Simulation summary

Ru5Rh (C2/m), +0.8% (001) biaxial strain by r2SCAN -> calculated band gap 0.00 eV
ThPb (I41/amd) by BLYP -> atomic volume 33.3 A^3/atom; vs experiment: volume = 29.15 Å³/atom (diffraction)
Ag4Bi (Ccce), at 0.5 GPa by PBEsol -> mean density of states in a window of roughly ±0.2 eV centred on EF 0.317 states/eV per atom
anatase TiO2, +2% (001) biaxial strain by Buckingham (force field) -> ΔE vs. the undeformed cell 11.53 meV/atom, avg. in-plane stress (+ = tension) 7.917 GPa
SnSi3O8 (Fmm2), at 1 GPa by WC -> atomic volume 20.0 A^3/atom
HfTaN2 (P-6m2) by PBE -> formation energy from the elements -1.36 eV per atom
CdHgTe2 (P3m1), at 4 GPa by PBE -> atomic volume 33.1 A^3/atom
cubic BaF2 (Fm-3m), -3% (110) biaxial strain by PBE -> theoretical density 4.856 g/cc, average nearest-neighbour interatomic distance 2.662 Å, min. F–1NN distance 2.662 Å, d_max from F to its first coordination shell 2.723 Å, relative change in the (110) interplanar spacing 2.766 %; vs experiment: unstrained BaF2 (fluorite, Fm-3m): density = 4.88 g/cm³ (single crystal, theoretical (X-ray) density)
CrNbS2Se2 (P2/m), -2.4% [010] uniaxial strain by vdW-DF2 -> mean density of states in a window of roughly ±0.2 eV centred on EF 0.372 states/eV per atom, spin polarization near EF 14.51 %, maximum atom-resolved spin moment 2.606 μB
GdCo3B2 (P6/mmm) by LDA (VWN) -> net magnetic moment μ 1.16 μ_B/atom; vs experiment: saturation moment per atom = 1.08 μB
CaZrMoO6 (P312) by PBEsol -> electron band mass 1.97 m_0
ordered MoSe0.5Te1.5 (P3m1), -2% [0001] uniaxial strain by rev-vdW-DF2 -> atomic volume 23.6 A^3/atom
ordered Sn0.5Ge0.5 (P63mc) by LDA (remark: doubtful: it includes the strain energy of another functional's geometry) -> E − E(P3m1) -37.87 meV/atom
ordered CdS0.8Se0.2 (R3m) by PBE (remark: doubtful: it includes the strain energy of another functional's geometry) -> formation energy from the elements -0.67 eV per atom
Ag3Cu3Sn2 (Pmm2), -1.5% biaxial strain in the (001) plane by PBEsol -> a 4.464 Å, b lattice parameter 5.677 Å, unit-cell parameter c 5.064 Å, theoretical density 9.725 g/cc, average nearest-neighbour interatomic distance 2.729 Å, min. Cu–1NN distance 2.672 Å
bridgmanite (MgSiO3) by PBEsol -> electron band mass 0.43 m_0